{"formula": "RhSrO6I", "sg": "P312", "xc": "HSE06", "computed smallest direct gap [eV]": 3.934}
{"formula": "zinc silicon nitride", "sg": "R3m", "case": "pressurized to 3 GPa", "xc": "CAM-B3LYP", "computed smallest direct gap [eV]": 5.475}
{"formula": "LaSc3O6", "sg": "R-3", "xc": "HSE06", "computed smallest direct gap [eV]": 5.754}
{"formula": "Al4Ga2P3As3", "sg": "Pmm2", "xc": "revTPSS", "computed smallest direct gap [eV]": 1.376}
{"formula": "Sr2BiTaO6", "sg": "Fm-3m", "xc": "WC", "computed smallest direct gap [eV]": 2.180}
{"formula": "B2NP", "sg": "P-4m2", "case": "+3% biaxial strain in the (110) plane, other dimensions held", "xc": "GFN1-xTB (tight binding)", "computed smallest direct gap [eV]": 2.780}
{"formula": "Zn2CdS3", "sg": "Cc", "case": "pressurized to 4 GPa", "xc": "PBEsol+D3", "computed smallest direct gap [eV]": 1.698}
{"formula": "sodium antimony disulfide", "sg": "R3m", "expt.": "NaSbS2 (alloy, Fm-3m): smallest direct gap 2.0 eV (film, optical absorption)", "xc": "LC-ωPBE", "computed smallest direct gap [eV]": 6.004}
{"formula": "RbKCs2Se2", "sg": "P-4m2", "xc": "HSE03+SOC", "computed smallest direct gap [eV]": 2.365, "shear modulus (Hill average) [GPa]": 5.25, "Young's modulus (Hill average) [GPa]": 13.99, "elastic constant C11 [GPa]": 20.62, "elastic constant C12 [GPa]": 12.43, "elastic constant C13 [GPa]": 8.67}
{"formula": "Al2Ga3P3Sb2", "sg": "Imm2", "xc": "PBE0", "computed smallest direct gap [eV]": 1.787}
{"formula": "AlIn4AuSe8", "sg": "P-42m", "xc": "PBEsol+U", "computed smallest direct gap [eV]": 0.290}
{"formula": "γ-indium monoselenide", "sg": "R3m", "expt.": "smallest direct gap 1.35 eV (rhombohedral)", "xc": "PBEsol+D3", "computed smallest direct gap [eV]": 0.311}